Within LDA, CdSb2O6 [P-31m, #162] is found to have a computed VBM–CBM gap of 1.47 eV. Experimentally, it has an optical gap of 3.48 eV (at an unstated temperature, from a diffuse-reflectance Tauc plot, on a powder).
stannite Cu2ZnSiTe4 [I-42m, #121] (+1.5% uniaxial strain parallel to [110]) was studied in HSE06, where its computed VBM–CBM gap equals 1.01 eV. As measured, unstrained Cu2ZnSiTe4 (tetragonal, I-42m) has a band gap of 1.47 eV.